Pr2(C2O4)3·6H2O (P-1): theory against experiment

Volume: calculated: r2SCAN+rVV10 10.17 Å³/atom | expt.: 10.44 Å³/atom (273 K, diffraction)